Calculated properties

According to DFT (LDA), the point defect $\mathrm{Au_{Ag}}$ in KAgSe (space group P4/nmm) (1 out of 8) (remark: doubtful: it includes the strain energy of another functional's geometry) has an energy of substitution of 0.5 eV.
At the r²SCAN+rVV10 level, AgNCO (space group Cmcm) shows a unit-cell parameter a of 3.563 angstrom, a b lattice parameter of 10.99 angstrom and a unit cell dimension c of 5.844 angstrom. Experimentally, it has a = 3.88, b = 10.752, c = 5.804 Å (crystal structure redetermination, on the paper's own axes).
According to vdW-DF-C09, Hf$_{3}$Zr$_{2}$N$_{4}$ (space group C2/m) (remark: doubtful: it includes the strain energy of another functional's geometry) has an E$_{f}$ of -2.0 eV per atom.
According to DFT-PBEsol, La6MoO12 (space group R-3) has a bulk modulus K of 132 GPa.
At the DFT-r2SCAN level, VMo$_{3}$Ga$_{2}$C$_{2}$ (space group P3m1) shows an E$_{f}$ of -0.3 eV per atom.
At the DFT-r2SCAN level, AuCu3In (space group C2/c) shows a unit-cell parameter a of 6.924 angstrom, a b lattice parameter of 12.75 angstrom and a unit cell dimension c of 4.122 angstrom.
At the MACE-MPA-0 (machine-learned potential) level, HfZr$_{2}$NbN$_{4}$ (space group R3m) shows a lowest optical-branch frequency at the BZ center (negative for an imaginary mode) of 73.74 cm^-1.
According to DFT-r2SCAN, a (10$\bar{1}$1) slab of aluminum diboride (space group P6/mmm) (6.1-Å-thick slab) has an E$_{vac}$ − E$_{F}$ of 4.5 eV.